Benchmark for chalcopyrite CdSnAs2 (I-42d)

### Lattice constant a
| source | value | notes |
|---|---|---|
| experiment | 6.089 Å | chalcopyrite, 298 K |
| experiment | 6.092 Å | chalcopyrite, X-ray diffraction |
| experiment | 6.099 Å | chalcopyrite, powder XRD |
| DFT-PBEsol | 6.109 Å | calculated |
| PBE+D3 | 6.133 Å | calculated |
| PBE0 | 6.14 Å | calculated |
| DFT-PBE | 6.215 Å | calculated |
| optB88-vdW | 6.194 Å | calculated |
| r²SCAN0 | 6.107 Å | calculated |
| DFT (LDA) | 6.038 Å | calculated |
| r²SCAN+rVV10 | 6.116 Å | calculated |
| r²SCAN+D3 | 6.112 Å | calculated |
| SCAN | 6.127 Å | calculated |
| r²SCANh | 6.127 Å | calculated |
| DFT-HSE06 | 6.145 Å | calculated |
| BLYP | 6.346 Å | calculated |
| DFT-r2SCAN | 6.146 Å | calculated |

### Formation energy
| source | value | notes |
|---|---|---|
| experiment | -60.7 kJ/mol, or -0.157 eV/atom | formation enthalpy |
| MACE-MPA-0 (machine-learned potential) | -0.134 eV/atom | calculated |
| r²SCANh | -0.214 eV/atom | calculated |
| optB88-vdW | -0.119 eV/atom | calculated |
| DFT-r2SCAN | -0.204 eV/atom | calculated |
| SCAN+rVV10 | -0.119 eV/atom | calculated |
| PBE+D3 | -0.15 eV/atom | calculated |
| DFT-HSE06 | -0.19 eV/atom | calculated |
| PBE0 | -0.191 eV/atom | calculated |
| vdW-DF3-opt2 | -0.098 eV/atom | calculated |
| DFT-PBE | -0.136 eV/atom | calculated |
| vdW-DF2 | -0.127 eV/atom | calculated |
| HSE06+D3 | -0.134 eV/atom | calculated |
| AM05 | -0.107 eV/atom | calculated |
| DFT-PBEsol | -0.087 eV/atom | calculated |

### Electron mass
| source | value | notes |
|---|---|---|
| experiment | 0.02 m_e | chalcopyrite, magnetic susceptibility |
| HSE06+SOC | 0.028 m_e | calculated |

### Band gap
| source | value | notes |
|---|---|---|
| experiment | 0.26 eV | chalcopyrite |
| experiment | 0.27 eV | 300 K, reflectance spectra |
| experiment | 0.22 eV | polycrystal, 98% dense, thermal activation of high-temperature resistivity |
| experiment | 0.23 eV | chalcopyrite, infrared absorption |
| PBE+D3 | 0.00 eV | calculated |
| QSGW with the vertex, on the HSE06 structure | 0.26 eV | calculated |
| DFT-PBEsol | 0.00 eV | calculated |
| mBJ | 0.32 eV | calculated |
| HSEsol | 0.18 eV | calculated |
| WC | 0.00 eV | calculated |
| DFT (LDA) | 0.00 eV | calculated |
| DFT-PBE | 0.00 eV | calculated |
| GW (G₀W₀@HSE06) | 0.31 eV | calculated |
| SG4 | 0.00 eV | calculated |
| LDA (VWN) | 0.00 eV | calculated |
| SCAN+rVV10 | 0.00 eV | calculated |
| DFT-r2SCAN | 0.00 eV | calculated |
| PBE0 | 0.76 eV | calculated |

### Thermal expansion at 300 K
| source | value | notes |
|---|---|---|
| experiment | 4.7 10⁻⁶/K | 300 K |
| r²SCAN+rVV10 | 5.2 10⁻⁶/K | calculated |
| PET-OMAD-S (machine-learned potential) | 5.615 10⁻⁶/K | calculated |

### Lattice thermal conductivity at 300 K
| source | value | notes |
|---|---|---|
| experiment | 4 W/(m K) | thermal conductivity, 298 K |
| experiment | 7.5 W/(m K) | thermal conductivity, polycrystal, 300 K |
| Boltzmann equation in the hybrid HSE06, by the Boltzmann equation in HSE06 | 9.29 W/(m K) | calculated |
| DFT-r2SCAN | 9.116 W/(m K) | calculated |
| DFT-PBEsol | 7.864 W/(m K) | calculated |
| PET-OMAD-S (machine-learned potential) | 8.622 W/(m K) | calculated |
| PET-OMat-S+D3(BJ) (machine-learned potential) | 5.716 W/(m K) | calculated |
| r²SCAN+rVV10 | 8 W/(m K) | calculated |